## Ni₅PtCo₂ (I4/mmm, No. 139)
LDA (VWN) results
remark: doubtful: it includes the strain energy of another functional's geometry
formation energy referenced to the Pm3̄m phases of Ni₃Co and Pt₃Co: -0.883 meV atom⁻¹

## Ba₅SrSSe₃Te₂ (Cm, No. 8)
vdW-DF-C09 results
remark: doubtful: it includes the strain energy of another functional's geometry
formation energy: -2.16 eV atom⁻¹

## Ba₃Al₂ (P3̄m1, No. 164)
PET-OMAD-S (machine-learned potential) results
frequency of the lowest Γ-point optical mode (negative values denote imaginary frequencies): 52.32 cm^-1

## Hf₂W₃VC₆ (P3m1, No. 156)
PET-OMAD-S (machine-learned potential) results
remark: without LO-TO splitting
maximum zone-center phonon frequency (no LO-TO splitting): 723 cm^-1

## MgScAlHfN₄ (P2/m, No. 10)
HSE06 hybrid DFT results
mean atomic volume: 10.4 Å3/atom

## InAlPAs (R3m, No. 160), +0.5% biaxial strain in the (0001) plane
PBEsol+D3(BJ) results
calculated energy band gap: 1.26 eV

## AgIrS₂ (R3m, No. 160)
r2SCAN+D3(BJ)-ATM results
electron band mass: 0.25 mₑ

## Sr₂CuO₃ (distrontium cuprate) (Immm, No. 71), -2% uniaxial strain along [001]
r2SCAN meta-GGA results
remark: without LO-TO splitting
maximum zone-center phonon frequency (no LO-TO splitting): 525 cm^-1

## LaYO₃ (lanthanum yttrium oxide) (P6̄m2, No. 187)
DFT (PBEsol) results
remark: without LO-TO splitting
maximum zone-center phonon frequency (no LO-TO splitting): 608 cm^-1

## hexagonal zinc telluride (P6₃mc, No. 186)
HISS results
calculated energy band gap: 2.64 eV
lab value: ZnTe (P63mc): band gap 2.3 eV (nanostructure, micro-photoluminescence of single nanowires at room temperature)

## Mg2Cd2SSe3 (P3m1), +2% biaxial strain in the (11-20) plane
r2SCAN meta-GGA results
lattice parameter along the a axis: 4.280 Å
c: 14.00 Å
ρ_calc: 4.140 g/cc
mean nearest-neighbour distance: 2.573 Å
shortest center-to-vertex distance in the Cd coordination polyhedron: 2.581 Å
longest Cd–neighbour distance in the first coordination sphere: 2.682 Å

## Ge5Si3 (Amm2)
DFT-LDA results
calculated Eg^dir: 0.483 eV

## K₂Mg₂AsSb (P4mm, No. 99)
N12 results
calculated energy band gap: 0.86 eV

## CaSnN₂ (I4̄2d, No. 122)
TASK results
hole effective mass (harmonic mean over directions): 1.120 mₑ

## Sc₃CoPd₂Ag₃Zn₃ (Imm2, No. 44)
PET-OMat-S (machine-learned potential) results
incompressibility: 99 GPa

## TiNb3C2N2 (P4/mmm)
HSE06 hybrid DFT results
formation energy: -1.01 eV atom⁻¹